DFT results

CaNiGa2 (Cmcm) was studied in DFT-r2SCAN, where its modulus of elasticity in shear equals 40 GPa and its Young's modulus E equals 100 GPa.
Cu3VO4 (C2/c, No. 15) was studied in DFT-HSE06, where its calculated minimum direct band gap equals 2.01 eV, its ρ equals 5.15 g/cm3 and its energy above the convex hull of competing phases equals 56 meV/atom. Experiment gives Cu3VO4 (I-42m) an optical gap of 1.17 eV (roughly, at an unstated temperature, by diffuse reflectance, on a powder).
LaFe2P2 (I4/mmm, No. 139) was studied in DFT-r2SCAN, where its average volume per atom equals 16.9 Å³/atom.
Within DFT-r2SCAN, Fe2C (Pnnm, No. 58) is found to have a ΔEf of 0.20 eV/atom. Measurements on Fe2C (phase not stated) find a formation enthalpy of 20.6 kJ/mol (298 K).
Within r2SCAN+rVV10, the (001) facet of Ga2O3 (C2/m, No. 12) (remark: the crystal distorts in a learned potential) is found to have an ionisation potential from a semi-local functional of 8.49 eV and an EA (semi-local DFT) of 6.87 eV. In the lab, Ga2O3 (β) shows an electron affinity of 4 eV (bulk).
Within r2SCAN+rVV10, Pr2TeSe2 (I-42d, No. 122) is found to have a bulk elastic modulus of 60 GPa.
K15Ga7Al8O28(NH2)F3 (P1, No. 1) was studied in DFT-r2SCAN, where its STH binding energy equals 0.87 eV and its self-trapped hole level depth equals 2.08 eV.
Within DFT-r2SCAN, the (110) surface of Co2GeSe (Pmc21) (remark: on (110), nearest to Co) is found to have a dissociative adsorption barrier of gas-phase H2 (r2SCAN) of 0.13 eV.
CaYGa2As3 (P3m1, No. 156) was studied in r2SCAN+rVV10, where its magnetization M equals 0.00 μB/atom.
Na2S2O7 (P-1, No. 2) was studied in DFT-r2SCAN, where its calculated minimum direct band gap equals 6.26 eV.
Within DFT-r2SCAN, YRu2Al2B (P4/mmm, No. 123) is found to have a ΔEf of -0.69 eV/atom.
The (211) surface of CuInHfS4 (P4122) was studied in r2SCAN+rVV10 (remark: may be polar), where its surface energy per unit area equals 0.79 J/m2.
The (331) facet of ZrRuPo (F-43m, No. 216) was studied in DFT-r2SCAN (remark: may be polar), where its surface energy per unit area equals 1.40 J/m2.
Rb5K2Ag8V5O20 (C2) was studied in r2SCAN+rVV10, where its calculated band gap equals 1.86 eV.
Within DFT-r2SCAN, the (331) surface of Cu24Al7Sn (Fm-3m) is found to have a surface energy per unit area of 1.61 J/m2.
Within DFT-r2SCAN, Mn8CoNiPt6 (P42/mcm) is found to have a ΔEf of -0.58 eV/atom.